First-principles data

LiCs2Sb [F-43m] by MACE-MPA-0+D3(BJ) (machine-learned potential) (remark: without LO-TO splitting) -> highest phonon wavenumber at q = 0 (without LO–TO splitting) 140 1/cm
YLu2F3Br6 [C2/m], -1% uniaxial strain along [001] by HSE06+D3(BJ) -> cell volume per atom 26.9 Å³/atom
SnZrSe4 [P2/m] by SCAN+rVV10 -> density of electronic states g(E) within roughly 0.4 eV on either side of the Fermi level 0.245 states/eV per atom, mixing energy relative to SnSe2 and ZrSe2 in the R-3m structure 57.77 meV/atom
SnAuCu [I4/mmm], +3% uniaxial strain along [110] by DFT (PBEsol) (remark: without LO-TO splitting) -> highest phonon wavenumber at q = 0 (without LO–TO splitting) 184 1/cm
Hg4SSeTe2 [I-42m], -2.4% uniaxial strain along [110] by HSE06 hybrid DFT -> strain energy per atom 2.501 meV/atom, stress along the uniaxial loading direction (positive for tension) -1.100 GPa
caesium nitrite [Amm2] by DFT (PBEsol) -> Debye temperature from elastic wave velocities 164.4 K
Sb2SO6 [C2/c] by HSE06 hybrid DFT (remark: doubtful) -> m_h* (harmonic average over directions) 1.147 m₀
SnPb3S2Se2 [Cmmm], at 4 GPa by r2SCAN meta-GGA -> longest center-to-vertex distance in the Pb coordination polyhedron 2.998 Å, volumetric strain -6.384 %
caesium telluride [Pnma] by WC (remark: doubtful: it includes the strain energy of another functional's geometry) -> heat of formation -1.03 eV per atom; vs lab value: formation enthalpy -363 kJ/mol, or -1.254 eV per atom (at 298.15 K, by solution calorimetry)
Sr2CAs2ClBr [Cm], -1.5% uniaxial strain along [010] by HSE06 hybrid DFT -> calculated lowest direct band-gap energy E_dir 1.956 eV, strain energy per atom 0.361 meV/atom, stress along the uniaxial loading direction (positive for tension) -0.253 GPa
famatinite Cu3SbS4 [I-42m], +1% uniaxial strain along [100] by r2SCAN+D3(BJ)+SOC -> cell volume per atom 19.0 Å³/atom; vs lab value: unstrained Cu3SbS4 (I-42m): volume 19.49 Å³/atom (diffraction)
GaBNSb [Pmc21] by PET-OMat-S (machine-learned potential) (remark: without LO-TO splitting) -> highest phonon wavenumber at q = 0 (without LO–TO splitting) 1121 1/cm
Cd3MgSeTe2S [Pm] by r2SCAN meta-GGA -> heat of formation -0.79 eV per atom
Zn3MgS3Se [Amm2], -3% biaxial strain in the (001) plane, other dimensions held by r2SCAN meta-GGA -> strain energy per atom 19.12 meV/atom, average in-plane normal stress (+ tensile, − compressive) -5.154 GPa
W2SiP [P4mm] by r2SCAN meta-GGA -> density of electronic states g(E) within roughly 0.2 eV on either side of the Fermi level 0.264 states/eV per atom, avg. Fermi velocity v_F 6.664 10⁵ m/s, intraband plasma frequency ω_p (isotropic average) 5.155 eV, ħω_p,ab 5.072 eV, c-axis unscreened plasma energy 5.316 eV, (ρλ)_avg over directions 13.57 10⁻¹⁶ Ω m²
PbAg2SrCl6 [R-3] by r2SCAN meta-GGA (remark: without LO-TO splitting) -> highest phonon wavenumber at q = 0 (without LO–TO splitting) 228 1/cm
HgCd3Te4 [Pm] by HSE03 -> calculated lowest direct band-gap energy E_dir 0.879 eV; vs lab value: Cd0.75Hg0.25Te (alloy, F-43m): optical gap 1.15 eV (film, electrodeposited as x = 0.72, annealed at 300 C with Hg loss, optical absorption)
Mo2TiSiC4 [P3m1] by HSE06 hybrid DFT (remark: without LO-TO splitting) -> highest phonon wavenumber at q = 0 (without LO–TO splitting) 794 1/cm
Li2RbF3 [Immm] by r2SCAN+SOC -> electron band mass 0.57 m₀
InLi2Cl3 [Immm] by HSE06 hybrid DFT -> calculated lowest direct band-gap energy E_dir 3.918 eV
Pb3CdSe2Te2 [R-3m] by HSE06 hybrid DFT -> calculated band gap 1.01 eV
MnPd2In [Fm-3m] by HISS -> calculated band gap 0.00 eV
WCs3O3F3 [R3] by r2SCAN meta-GGA -> elastic constant C44 14.04 GPa, highest phonon frequency at q = 0 for the cell used in the calculation 913.8 1/cm, polycrystalline Poisson's ratio ν (Hill average) 0.371, longitudinal acoustic velocity (polycrystalline average) 2.927 km/s, shear sound speed (polycrystalline) 1.327 km/s, Debye temperature from elastic wave velocities 159.8 K
AgZn5 [P-62m] by DFT-LDA -> bulk modulus B_0 118 GPa